DFT results

Crystal, Symmetry, System, Functional, Remark, Result, measured
RbLiO, P4/nmm, -, PBEsol, -, "lowest zone-center optical phonon frequency (negative if imaginary) 60.43 cm^-1; Tr(κL)/3 at room temperature 4.041 W/m-K; lattice thermal conductivity perpendicular to the c axis at room temperature 5.937 W/m-K; mean phonon thermal conductivity κph at room temperature, excluding phonon-isotope scattering 4.073 W/m-K", -
MgHfO3, R-3, -, N12-SX, -, theoretical band gap Eg 6.90 eV, -
BaMn2Bi2, P-3m1, -, r2SCAN+SOC, not the ground state, DOS near EF (about ±0.2 eV) 0.209 states/eV per atom; largest atomic spin magnetic moment 4.439 μ_B; maximum absolute site-resolved orbital moment m_orb 0.030 μ_B, "BaMn2Bi2 (I4/mmm): ordered moment 3.83 μB (for Mn, at 4 K, by neutron diffraction, on a single crystal)"
VIr3, Pm-3m, at 9 GPa, HSE06, -, theoretical band gap Eg 0.00 eV, -
Ruddlesden-Popper Sr2TiO4, I4/mmm, "[110], [001] shear strain component = +3.6%", r2SCAN+D3(BJ)-ATM, -, "lowest zone-center optical phonon frequency (negative if imaginary) 119.6 cm^-1; orientationally averaged electronic relative permittivity εr,∞ 4.560; static refractive index n(0) averaged over directions 2.135", "unstrained Sr2TiO4 (I4/mmm): electronic permittivity 4.5 (powder, infrared reflectivity fit)"
MoMnAl, I4mm, -, TM, -, DOS near EF (about ±0.2 eV) 0.488 states/eV per atom; average Fermi velocity 3.371 10⁵ m/s, -
Sr2ZnO3, Immm, on the lattice of Ca2ZnO3, G0W0+BSE, -, binding energy Eb of the lowest-energy direct exciton 0.629 eV; RI at 589 nm (incl. excitons) 2.056, -
MgYNO, Pmc21, -, r2SCAN, doubtful, mh* (harmonic average over directions) 0.567 m₀, -
VRu2Zn, P4/mmm, uniaxial [110] strain of -1%, PBEsol, "doubtful: differences from other cells or methods may come from unequal k-meshes, smearings or other settings; without LO-TO splitting", maximum zone-center phonon frequency (no LO-TO splitting) 257 cm^-1, -
Ga2Ge2O7, C2/m, -, HSE06, -, "theoretical direct gap Eg,dir 4.582 eV", -
Cu2HgPbS4, I-42m, at the lattice parameters of Cu2HgGeS4, PBEsol, without LO-TO splitting, maximum zone-center phonon frequency (no LO-TO splitting) 346 cm^-1, -
CaVZnF6, P312, (0001)-plane biaxial strain: +1.2%, CAM-B3LYP, without LO-TO splitting, maximum zone-center phonon frequency (no LO-TO splitting) 448 cm^-1, -